{"compound": "BaB4O7 (barium tetraborate)", "space_group": "Pnma", "method": "DFT (r2SCAN)", "bulk over shear modulus": 1.37, "longitudinal sound speed [km/s]": 8.69, "transverse sound speed [km/s]": 5.28, "mean sound speed [km/s]": 5.84, "Debye temperature [K]": 839, "minimum lattice thermal conductivity [W/(m K)]": 2.5}
{"compound": "Sc6Ru5Ga", "space_group": "Immm", "method": "DFT (r2SCAN)", "colour CIELAB (L*)": 73, "colour CIELAB (a*)": 1, "colour CIELAB (b*)": 5, "colour CIELAB (C*)": 5}
{"compound": "CsFeBP3O11", "space_group": "Pnma", "method": "r2SCAN+U", "net moment [μB per atom]": 0.00}
{"compound": "Mn5GeSi2", "space_group": "Amm2", "method": "DFT (r2SCAN)", "energy of formation [eV per atom]": -0.31}
{"compound": "Zr2ON2", "space_group": "P1", "method": "DFT (r2SCAN)", "electron density of states mass [m_e]": 0.70, "effective density of conduction states at 300 K [per cm³]": 1.5e+19, "distance to the next conduction band [eV]": 0.66, "hole mass [m_e]": 4.0, "hole density of states mass [m_e]": 6.0, "effective density of valence states at 300 K [per cm³]": 3.7e+20}
{"compound": "BaSr4Au2", "space_group": "P21/m", "method": "DFT (r2SCAN)", "mean Bader charge (Ba) [e]": 0.77, "mean Bader charge (Sr) [e]": 0.95, "mean Bader charge (Au) [e]": -2.29}
{"compound": "half-Heusler ZrIrSb", "method": "DFT (r2SCAN)", "bulk over shear modulus": 2.11, "longitudinal sound speed [km/s]": 5.00, "transverse sound speed [km/s]": 2.69, "mean sound speed [km/s]": 3.00, "Debye temperature [K]": 323, "minimum lattice thermal conductivity [W/(m K)]": 0.76, "experiment": "longitudinal speed of sound 4.479 km/s (polycrystal, 97% dense, 295 K, ultrasonic measurement), transverse speed of sound 2.486 km/s (polycrystal, 97% dense, 295 K, ultrasonic measurement), Debye temperature 297 K (polycrystal, 97% dense, from elastic constants, from ultrasonic sound speeds)"}
{"compound": "Mg4AuSn3", "space_group": "P4/mmm", "method": "DFT (r2SCAN)", "volume [Å³ per atom]": 22.0}
{"compound": "LiGe3SbTe5", "space_group": "R3m", "method": "r2SCAN+rVV10", "volume [Å³ per atom]": 27.4}
{"compound": "Sr2EuTeO6", "space_group": "P21/c", "method": "DFT (r2SCAN)", "nearest neighbours (Te–O) [Å]": 1.96, "nearest neighbours (Eu–O) [Å]": 2.38, "nearest neighbours (Sr–O) [Å]": 2.52}
{"compound": "ScTaGa", "space_group": "P4/nmm", "method": "DFT (r2SCAN)", "electrons per atom (filled shells, Sc 3d)": 1.7, "band centre from the Fermi level (filled shells, Sc 3d) [eV]": -1.47, "electrons per atom (filled shells, Ta 5d)": 4.0, "band centre from the Fermi level (filled shells, Ta 5d) [eV]": -1.77, "electrons per atom (filled shells, Ga 4s)": 1.2, "band centre from the Fermi level (filled shells, Ga 4s) [eV]": -6.50}
{"compound": "Ca7Pd4Sn13", "space_group": "P4/m", "method": "DFT (r2SCAN)", "electrons per atom (filled shells, Pd 4d)": 9.4, "band centre from the Fermi level (filled shells, Pd 4d) [eV]": -3.61, "electrons per atom (filled shells, Sn 5s)": 1.5, "band centre from the Fermi level (filled shells, Sn 5s) [eV]": -7.32, "electrons per atom (filled shells, Sn 5p)": 3.1, "band centre from the Fermi level (filled shells, Sn 5p) [eV]": -2.56}
{"compound": "KTlGa2Cl8", "space_group": "R-3", "method": "r2SCAN+rVV10 shifted to the HSE06 gap", "onset of direct absorption at 1 per μm [eV]": 6.29, "theoretical onset above band gap [eV]": 0.13, "onset of direct absorption at 10 per μm [eV]": 6.53, "direct absorption at 589 nm [per μm]": 0.00, "efficiency of an ideal solar cell 0.5 μm thick by direct absorption [%]": 0.0}
{"compound": "Na3AgGe", "space_group": "Cmcm", "method": "DFT (r2SCAN)", "resistivity times mean free path along worst axis [×10⁻¹⁶ Ω m²]": 390}
{"compound": "LaMnGe3", "space_group": "I4mm", "method": "DFT (r2SCAN)", "largest spin moment within a sphere [μB]": 2.97}
{"compound": "Ca2Ag3Au", "space_group": "Cm", "method": "DFT (r2SCAN)", "nearest neighbours (Ag–Ag) [Å]": 2.73, "nearest neighbours (Ag–Au) [Å]": 2.73, "nearest neighbours (Ca–Au) [Å]": 3.14, "nearest neighbours (Ca–Ag) [Å]": 3.16}
{"compound": "LiTl2PuBr6", "space_group": "P21/c", "method": "r2SCAN+U", "mean Bader charge (Li) [e]": 0.92, "mean Bader charge (Tl) [e]": 0.72, "mean Bader charge (Pu) [e]": 1.94, "mean Bader charge (Br) [e]": -0.72}
{"compound": "BiMnO(AsO4)", "space_group": "P-1", "method": "r2SCAN+U", "electron density of states mass [m_e]": 1.9, "effective density of conduction states at 300 K [per cm³]": 6.6e+19, "distance to the next conduction band of its spin [eV]": 0.06, "hole mass [m_e]": 36, "hole density of states mass [m_e]": 16, "effective density of valence states at 300 K [per cm³]": 1.6e+21}
{"compound": "KSn(SO4)F", "space_group": "P-1", "method": "DFT (r2SCAN)", "bulk modulus [GPa]": 20}
{"compound": "KCu4Sb2", "space_group": "R-3m", "method": "DFT (r2SCAN)", "field gradient Vzz (K) [×10²¹ V/m²]": -1.16, "field gradient's asymmetry (K)": 0.00, "quadrupole coupling size (K) [MHz]": 1.69, "highest NQR line (K) [MHz]": 0.844, "field gradient Vzz (Sb) [×10²¹ V/m²]": -6.19, "field gradient's asymmetry (Sb)": 0.00}
{"compound": "LaIrZn", "space_group": "Pnma", "method": "DFT (r2SCAN)", "reflectance (450 nm) [%]": 55, "reflectance (550 nm) [%]": 56, "reflectance (633 nm) [%]": 54, "reflectance (650 nm) [%]": 54}
{"compound": "SnClF (tin(II) chloride fluoride)", "space_group": "Pnma", "method": "r2SCAN+rVV10", "mean Bader basin volume (Sn) [Å³]": 23.2, "mean Bader basin volume (Cl) [Å³]": 29.5, "mean Bader basin volume (F) [Å³]": 13.4}
{"compound": "Kurrol's salt (sodium metaphosphate)", "space_group": "P21/c", "method": "DFT (r2SCAN)", "volume [Å³ per atom]": 12.8, "experiment": "volume 13.00 Å³/atom (diffraction)"}
{"compound": "Tm2OsB6", "space_group": "Pbam", "method": "DFT (r2SCAN)", "mean interband ε2 from 800 to 2500 nm": 11}